revPBE predicts that Ag$_{2}$WO$_{4}$ (Pnn2) has a volume of 16 Å³ per atom. Experimentally, Sr2YTaO6 (P21/c) has a volume of 14.04 Å³/atom (293 K, diffraction). GGA-PBE predicts that Sr2YTaO6 (P21/c) has a volume of 14 Å³ per atom. Experiment gives Li(H2SeO3)(HSeO3) (Pc) a volume of 10.82 Å³/atom (diffraction). GGA-PBEsol predicts that Li(H$_{2}$SeO$_{3}$)(HSeO$_{3}$) (Pc) has a volume of 11 Å³ per atom. In the lab, KAsSe2 (P1) shows a volume of 30.79 Å³/atom (diffraction). revPBE+D3 predicts that KAsSe$_{2}$ (Cc) has a volume of 29 Å³ per atom.